Calculated properties

Within evGW@r²SCAN, TlI-type SnS is found to have a calculated E_gap of 0.81 eV. Measurements on SnS (orthorhombic layered, Pnma) find a band gap of 1.15 eV (80 K, optical absorption).
AgInTeS (I2₁2₁2₁) (-2% uniaxial deformation along [100]) was studied in mBJ, where its calculated E_gap equals 1.19 eV.
AgZnGaS₃ (Cm) ((001) biaxial strain, ε = +2%) was studied in HLE17, where its calculated E_gap equals 1.55 eV.
Within hybrid DFT (HSE06), Mg2ZnAl2 (P2/m) is found to have a calculated E_gap of 0.00 eV.
Within DFT (r2SCAN), MgCdHg₂Se₄ (Pmm2) is found to have a calculated E_gap of 0.57 eV.
Mg₄ZnSe₅ (R3̄m) was studied in hybrid DFT (HSE06), where its calculated E_gap equals 1.83 eV.
La2NiCuSi4 (Amm2) was studied in MN12-SX, where its calculated E_gap equals 0.00 eV.
Nb₃TeCl₇ (P3m1) was studied in r²SCAN+rVV10, where its calculated E_gap equals 0.90 eV.
Within hybrid DFT (HSE06), Fe2Al (P-3m1) is found to have a calculated E_gap of 0.00 eV.
Within DFT (PBEsol), SrCaPt₄Sb₄ (P4mm) is found to have a calculated E_gap of 0.00 eV.
Within WC, Bi₂ScS₄Cl (C2/m) (at p = 1.5 GPa) is found to have a calculated E_gap of 1.64 eV.
Within hybrid DFT (HSE06), MnAl₆ (Cmcm) (applied [001]–[100] shear of +2.4%) is found to have a calculated E_gap of 0.00 eV. Measurements on unstrained MnAl6 (Cmcm) find a band gap of 0 eV (metallic, no gap).
Within HSEsol, Sr2CuO2I (R-3m) is found to have a calculated E_gap of 3.98 eV.
Within hybrid DFT (HSE06), Ba3La6CoCu2 (P-31c) is found to have a calculated E_gap of 0.00 eV.
Within hybrid DFT (HSE06), Hf₅ZrC₂P₂ (Amm2) ((100) biaxial strain, ε = -1.5%) is found to have a calculated E_gap of 0.00 eV.
Within MS-PBEl, Cu₂Pd₂In₃Sn (Pmm2) is found to have a calculated E_gap of 0.00 eV.
Ga₅Al₃Se₅S₃ (P3m1) (at p = 4.5 GPa) was studied in TASK, where its calculated E_gap equals 1.19 eV.
Within DD-r²SCANH, TiGeO4 (I41/amd) is found to have a calculated E_gap of 4.64 eV.
WTi₃Se₈ (P6̄m2) was studied in HSE06+D3(BJ), where its calculated E_gap equals 0.00 eV.
Within HSEsol+SOC, W2Ru5Cu (Amm2) is found to have a calculated E_gap of 0.00 eV.
Within DFT (r2SCAN), Mg₂SbAs₃ (Cmc2₁) (at p = 0.5 GPa) is found to have a calculated E_gap of 0.78 eV.
Within DFT (PBEsol), LiNbO3-type ZnTiO3 (R3c) is found to have a calculated E_gap of 2.85 eV. As measured, ZnTiO3 (R-3) has a band gap of 3.06 eV.
Within PBEsol+D3, MgCd₂HgS₄ (P3m1) (in the MgCd₂HgSe₄ lattice) is found to have a calculated E_gap of 0.75 eV.
SnO (Pmn2₁) (applied [001]–[010] shear of +5.4%) was studied in r²SCAN+D3(BJ), where its calculated E_gap equals 1.64 eV. In the lab, unstrained SnO (P4/nmm) shows a band gap of 0.7 eV.